First-principles data

compound; symmetry; system; method; volume [Å^3/atom]; experiment
Sn7C; Pm; -; DFT (r2SCAN); 30; -
Ba2YZrO6; C2/m; -2.4% (001) biaxial strain; MACE-MPA-0 (machine-learned potential); 16; -
pyrochlore Lu2Ti2O7; -; uniaxial strain ε = -1% along [001]; DFT (PBEsol); 11; -
RuWP2; P63/mmc; -; r2SCAN+rVV10; 14; -
hafnon (HfSiO4); -; -; DFT (PBEsol); 11; volume 10.73 Å³/atom (diffraction)
Sr2Nb2O7; C2/m; -; DFT (r2SCAN); 18; Sr2Nb2O7 (Cmc21): volume 13.58 Å³/atom (diffraction)
Sr4ZrPb3O12; P-1; -; DFT (PBEsol); 14; -
Al3BN2Sb2; P3m1; -; DFT (PBEsol); 16; -